DFT results

PBE+D3(BJ) predicts that ice XI (H2O) has a mass density of 1.035 g cm⁻³, an avg. NN distance rNN of 1.017 Å, an a-axis lattice constant of 4.335 Å, a b lattice parameter of 7.534 Å, a c of 7.080 Å and a smallest separation between any hydrogen atom and another atom of 1.017 Å. Experiment gives H2O (Cmc21) a density of 0.93 g/cm³ (ice XI, 5 K) and a = 4.502, b = 7.798, c = 7.328 Å (diffraction, on the paper's own axes).
DFT (PBE) predicts that AgCu3Co2Sn2 [Amm2] has a mass density of 9.238 g cm⁻³, an avg. NN distance rNN of 2.630 Å, an a-axis lattice constant of 4.362 Å, a b lattice parameter of 5.722 Å, a c of 9.417 Å and a mean Co-site bond distance (CN = 12) of 2.736 Å.
DFT (PBE) predicts that Mg6CdZnSe8 [C2/m] has a mass density of 4.704 g cm⁻³, an avg. NN distance rNN of 2.736 Å, an a-axis lattice constant of 13.54 Å, a b lattice parameter of 7.818 Å, a c of 6.768 Å and an angle β between the conventional lattice vectors a and c of 109.7 °.
DFT (PBEsol) gives FeCo2Ni4Zn [Pmm2] a mass density of 9.153 g cm⁻³, an avg. NN distance rNN of 2.447 Å, an a-axis lattice constant of 3.509 Å, a b lattice parameter of 3.539 Å, a c of 6.923 Å and a mean Zn-site bond distance (CN = 12) of 2.491 Å.
DFT (PBE) gives ordered Hg0.5Zn0.5 [R-3m] (remark: doubtful) a mass density of 10.39 g cm⁻³, an a-axis lattice constant of 3.460 Å, a c of 12.30 Å and a mean Zn-site bond distance (CN = 12) of 3.161 Å.
DFT-LDA predicts that Rb3Cl2I [P-6m2] has a mass density of 3.473 g cm⁻³, an avg. NN distance rNN of 3.271 Å, an a-axis lattice constant of 4.509 Å, a c of 12.33 Å and a mean distance between the Rb site and its first-shell neighbors of 3.372 Å.
DFT (PBEsol) gives CdZnSSe [R3m] a mass density of 5.127 g cm⁻³, an avg. NN distance rNN of 2.437 Å, an a-axis lattice constant of 4.014 Å, a c of 20.11 Å and a mean Zn-site bond distance (CN = 4) of 2.414 Å.
DFT (PBEsol) predicts that Sr2TiNbSe6 [P-3m1] has a mass density of 5.475 g cm⁻³, an avg. NN distance rNN of 2.733 Å, an a-axis lattice constant of 6.903 Å, a c of 5.805 Å and a mean Sr-site bond distance (CN = 12) of 3.454 Å.
PBE+D3(BJ) predicts that Ga4TeSe2S [P3m1] (remark: doubtful) has a mass density of 4.969 g cm⁻³.
rev-vdW-DF2 gives Cu2GeSnO4 [P4mm] a mass density of 5.639 g cm⁻³, an avg. NN distance rNN of 1.995 Å, an a-axis lattice constant of 3.782 Å, a c of 7.875 Å and a mean Ge-site bond distance (CN = 4) of 2.131 Å.
DFT (PBEsol) gives GeTi3O8 [C2] a mass density of 2.036 g cm⁻³, an avg. NN distance rNN of 1.776 Å, an a-axis lattice constant of 8.249 Å, a b lattice parameter of 8.250 Å, a c of 8.250 Å and an angle β between the conventional lattice vectors a and c of 90.01 °.
DFT (PBEsol) predicts that ordered Pt2Si0.5Ge0.5 [P-6m2] has a mass density of 16.37 g cm⁻³, an avg. NN distance rNN of 2.525 Å, an a-axis lattice constant of 4.128 Å, a c of 6.055 Å and a mean distance between the Pt site and its first-shell neighbors of 2.770 Å.
r2SCAN meta-GGA gives AuCu3-type LaPb3 ((001) biaxial strain, ε = +2%) a mass density of 10.28 g cm⁻³, an avg. NN distance rNN of 3.490 Å, a minimum first-shell distance around La of 3.490 Å, a longest La bond length in the first coordination shell of 3.569 Å and an out-of-plane strain normal to (001) of -2.591 %.
r2SCAN meta-GGA predicts that ordered PbS0.375Se0.625 [Pmmm] has a mass density of 7.835 g cm⁻³, an avg. NN distance rNN of 3.035 Å, an a-axis lattice constant of 4.313 Å, a b lattice parameter of 8.627 Å and a c of 12.24 Å.
DFT (PBEsol) gives SnPbGe2 [P-4m2] a mass density of 6.541 g cm⁻³, an avg. NN distance rNN of 2.675 Å, an a-axis lattice constant of 4.387 Å, a c of 6.216 Å and a mean Pb-site bond distance (CN = 4) of 2.715 Å.
DFT (PBE) predicts that Zn5S3Te2 [I-4m2] has a mass density of 4.763 g cm⁻³, an avg. NN distance rNN of 2.467 Å, an a-axis lattice constant of 4.079 Å, a c of 28.43 Å and a mean Zn-site bond distance (CN = 4) of 2.490 Å.
DFT (PBEsol) predicts that Ti2MoGeSi5 [Cm] has a mass density of 5.342 g cm⁻³, an avg. NN distance rNN of 2.618 Å, an a-axis lattice constant of 8.738 Å, a b lattice parameter of 3.145 Å, a c of 9.865 Å and an angle β between the conventional lattice vectors a and c of 111.8 °.
rVV10 predicts that ZrSe2 [P63/mmc] has a mass density of 5.272 g cm⁻³, an avg. NN distance rNN of 2.749 Å, an a-axis lattice constant of 3.742 Å, a c of 12.94 Å and a mean Zr-site bond distance (CN = 6) of 2.749 Å. Measurements on ZrSe2 (P-3m1) find a density of 5.47 g/cm³.
DFT (PBEsol) predicts that Cu [Fm-3m] has a mass density of 9.290 g cm⁻³, an avg. NN distance rNN of 2.523 Å, an a-axis lattice constant of 3.568 Å and a mean Cu-site bond distance (CN = 12) of 2.523 Å. When it is measured, the density is 8.9 g/cm³ (fcc, 298 K) and a = 3.607 Å (fcc, X-ray diffraction).
DFT (PBEsol) predicts that ordered Hg0.5Zn0.5S [P63mc] has a mass density of 6.174 g cm⁻³, an avg. NN distance rNN of 2.376 Å, an a-axis lattice constant of 3.954 Å, a c of 13.11 Å and a mean S-site bond distance (CN = 4) of 2.439 Å.
DFT-LDA predicts that ordered Pt2In0.5Ga0.5 [P-6m2] has a mass density of 17.39 g cm⁻³, an avg. NN distance rNN of 2.595 Å, an a-axis lattice constant of 4.383 Å, a c of 5.538 Å and a mean distance between the Pt site and its first-shell neighbors of 2.824 Å.
PBE+D3(BJ) gives CaNS3 [R-3] a mass density of 2.643 g cm⁻³, an avg. NN distance rNN of 1.926 Å, an a-axis lattice constant of 5.985 Å, a c of 18.26 Å and a mean distance between the S site and its first-shell neighbors of 1.717 Å.
DFT (PBE) gives Li4InGe [P-6m2] a mass density of 3.447 g cm⁻³, an avg. NN distance rNN of 2.648 Å, an a-axis lattice constant of 4.618 Å, a c of 5.613 Å and a mean distance between the Li site and its first-shell neighbors of 2.939 Å.
DFT (PBEsol) gives monoclinic Nb6C5 [C2/m] a mass density of 7.836 g cm⁻³, an avg. NN distance rNN of 2.132 Å, an a-axis lattice constant of 5.442 Å, a b lattice parameter of 9.405 Å, a c of 5.429 Å and an angle β between the conventional lattice vectors a and c of 109.6 °. In experiments on it, a = 5.447, b = 9.435, c = 5.447 Å (diffraction, on the paper's own axes).
DFT (PBE) gives La4CdOS6 [P63mc] a mass density of 5.308 g cm⁻³, an avg. NN distance rNN of 2.595 Å, an a-axis lattice constant of 9.537 Å, a c of 6.960 Å and a mean Cd-site bond distance (CN = 3) of 2.658 Å.
DFT (PBE) predicts that hexagonal-diamond Ge [P63/mmc] has a mass density of 5.036 g cm⁻³, an avg. NN distance rNN of 2.493 Å, an a-axis lattice constant of 4.065 Å, a c of 6.694 Å and a mean Ge-site bond distance (CN = 4) of 2.496 Å. As measured, Ge (Fd-3m) has a density of 5.4 g/cm³ (single crystal, 298 K). As measured, Ge (P63/mmc) has a = 3.986, c = 6.577 Å (nanostructure, synchrotron X-ray diffraction).
DFT (PBEsol) predicts that AgCrO2 [C2/m] has a mass density of 6.916 g cm⁻³, an avg. NN distance rNN of 2.003 Å, an a-axis lattice constant of 4.982 Å, a b lattice parameter of 2.964 Å, a c of 6.430 Å and an angle β between the conventional lattice vectors a and c of 104.0 °. When AgCrO2 (R-3m) is measured, the density is 6850 kg/m³, or 6.85 g/cm³.
DFT (PBE) predicts that InGa2ScN4 [P3m1] has a mass density of 5.435 g cm⁻³, an avg. NN distance rNN of 2.026 Å, an a-axis lattice constant of 3.384 Å, a c of 10.94 Å and a mean Sc-site bond distance (CN = 4) of 2.075 Å.
DFT (PBE) gives Cs2TiPAs [Immm] a mass density of 2.733 g cm⁻³, an avg. NN distance rNN of 2.891 Å, an a-axis lattice constant of 4.845 Å, a b lattice parameter of 4.988 Å, a c of 21.09 Å and a mean Ti-site bond distance (CN = 4) of 2.458 Å.
DFT (PBEsol) gives Sn2HfRuO6 [C2/m] a mass density of 8.055 g cm⁻³, an avg. NN distance rNN of 2.079 Å, an a-axis lattice constant of 9.647 Å, a b lattice parameter of 5.599 Å, a c of 5.750 Å and an angle β between the conventional lattice vectors a and c of 125.5 °.
PBE+D3(BJ) gives ordered InSe0.75S0.25 [P-6m2] a mass density of 5.317 g cm⁻³, an avg. NN distance rNN of 2.623 Å, an a-axis lattice constant of 3.983 Å and a c of 33.11 Å.
r2SCAN meta-GGA gives Cs4CdPb3Br12 [Im-3m] ((001) biaxial strain, ε = +2.4%) a mass density of 4.462 g cm⁻³, an avg. NN distance rNN of 3.148 Å, a minimum first-shell distance around Cs of 4.161 Å, a longest Cs bond length in the first coordination shell of 4.230 Å and an out-of-plane strain normal to (001) of -0.870 %.